DFT results

At the SevenNet-0 (machine-learned potential) level, Co3Pd [Imm2] shows a wavenumber of the lowest-lying optical phonon at the Brillouin zone centre (negative if imaginary) of 89.19 cm-1.

According to PBE+D4, MgO [Fm-3m] has a V/N of 10 Å^3/atom. Experiment gives it a volume of 9.44 Å³/atom (diffraction).

At the vdW-DF-C09 level, Sn4Se5S3 [Cm] (Cm order with 58% unlike pairs) shows a calculated smallest direct gap of 0.882 eV.

According to LDA, ZrTiS4 [R-3m] has a mean density of states in a window of roughly ±0.2 eV centred on EF of 0.452 states/eV per atom.

At the r2SCAN level, α-Ti3Au [Pm-3m] (remark: doubtful) shows a Fermi velocity averaged over the Fermi surface of 1.732 10⁵ m/s.

At the r2SCAN level, double perovskite Cs2InSbBr6 (-3% biaxial strain in the (111) plane, other dimensions held) shows an E_strain of 8.431 meV/atom and a half-trace of the in-plane stress tensor (compression negative) of -1.238 GPa.

At the PBE level, IrCo2Ni [P4/mmm, no. 123] (remark: without LO-TO splitting) shows a highest-frequency Γ mode without LO–TO splitting of 240 cm-1.

According to MACE-MPA-0 (machine-learned potential), RuCoIr [P3m1, no. 156] (remark: not the ground state) has a V/N of 13 Å^3/atom.

According to PBE, ordered Hf0.25Zr0.75O2 [P-4m2, no. 115] (-1.5% biaxial strain in the (001) plane) has a V/N of 11 Å^3/atom.

At the SevenNet-0 (machine-learned potential) level, Zn4HfSiO8 [I-4, no. 82] shows an E_form of -2.1 eV atom⁻¹.

According to vdW-DF, CdI2-type SnSe2 (-2% biaxial strain in the (0001) plane) has an E_strain of 7.317 meV/atom and a half-trace of the in-plane stress tensor (compression negative) of -1.987 GPa.

According to PBE, BC2N [P2221] (-2.4% biaxial strain in the (010) plane, other dimensions held) (remark: without LO-TO splitting) has a highest-frequency Γ mode without LO–TO splitting of 1283 cm-1.

According to rVV10, GaB3N2P2 [Pmm2, no. 25] has a V/N of 14 Å^3/atom.

According to PBE, β-NiMn (at 8 GPa) has a magnetic moment of 2.2 μB per atom.

According to r2SCAN, a sheet of SbGaSe2Te (remark: doubtful) has a CBM depth below vacuum of 4.3 eV.

According to PBE+D3(BJ), Sn2S2SeTe [P3m1, no. 156] has a mean density of states in a window of roughly ±0.4 eV centred on EF of 0.265 states/eV per atom.

According to LDA, B2S3 [R-3c, no. 167] has an effective mass of electrons of 0.30 m₀.

According to r2SCAN, HfVN2 [Ama2] has a mean density of states in a window of roughly ±0.4 eV centred on EF of 0.348 states/eV per atom, a spin polarization near the Fermi level of -11.36 % and a largest local magnetic moment (spin contribution) of 1.009 Bohr magnetons.

According to PBE, ordered CdSe0.5Te0.5 [P3m1, no. 156] (+3% biaxial strain in the (0001) plane, other dimensions held) has a wavenumber of the lowest-lying optical phonon at the Brillouin zone centre (negative if imaginary) of 33.60 cm-1.

According to PBEsol, Y3Sc2InN6 [P3m1, no. 156] (remark: doubtful: it includes the strain energy of another functional's geometry) has an E_form of -1.6 eV atom⁻¹.

According to SCAN, Hf2Ge [I4/mcm, no. 140] has a mean density of states in a window of roughly ±0.2 eV centred on EF of 0.362 states/eV per atom.

At the PBE level, cuprite (Cu2O) shows a wavenumber of the lowest-lying optical phonon at the Brillouin zone centre (negative if imaginary) of 62.64 cm-1.

At the PET-MAD-S 1.6 (machine-learned potential) level, rock-salt CaSe [Fm-3m] shows an E_form of -2.3 eV atom⁻¹. Measurements on it find a formation enthalpy of -368.2 kJ/mol (B1, 298.15 K).

At the r2SCAN level, cubic perovskite CsCdF3 [Pm-3m, no. 221] (-2% biaxial strain in the (001) plane) shows a ρ of 5.706 g/cm^3, a nearest-neighbor distance averaged over all atoms of 2.396 Å, a smallest first-neighbour distance of cadmium of 2.199 Å, a largest Cd–ligand distance in the first coordination shell of 2.274 Å and an out-of-plane strain ε⊥ for the (001) orientation of 1.364 %. In the lab, unstrained CsCdF3 (perovskite (cubic), Pm-3m) shows a density of 5.639 g/cm³ (298 K, X-ray).

At the PET-MAD-S 1.6 (machine-learned potential) level, SnSi5C4Ge2 [P3m1, no. 156] shows an E_form of 0.3 eV atom⁻¹.

At the MACE-MPA-0 (machine-learned potential) level, CrMnO4 [Cmmm, no. 65] (+0.8% uniaxial strain along [001]) shows a V/N of 10 Å^3/atom. Measurements on unstrained CrMnO4 (Cmcm) find a volume of 12.84 Å³/atom (298 K, diffraction).

At the MACE-MPA-0 (machine-learned potential) level, PtPdSi2 [Pmn2_1, no. 31] (+2.4% biaxial strain in the (100) plane, other dimensions held) shows an E_strain of 18.57 meV/atom and a half-trace of the in-plane stress tensor (compression negative) of 7.676 GPa.

At the revPBE level, BaSb2O6 [P-31m] shows a calculated electronic band gap of 3.2 eV.

According to PBEsol, Al2NP [P3m1, no. 156] (remark: without LO-TO splitting) has a highest-frequency Γ mode without LO–TO splitting of 643 cm-1.

According to SevenNet-0 (machine-learned potential), Ni3Ag3Sn2 [Pmm2, no. 25] (+1% biaxial strain in the (010) plane, other dimensions held) has an E_strain of 2.064 meV/atom and a half-trace of the in-plane stress tensor (compression negative) of 1.962 GPa.

At the PBE+D3(BJ) level, In3GaTeSe3 [P3m1, no. 156] (at 2 GPa) shows a volumetric strain of -6.019 %.

According to r²SCAN+rVV10, MoNbCN [Pm, no. 6] has a mean density of states in a window of roughly ±0.2 eV centred on EF of 0.470 states/eV per atom.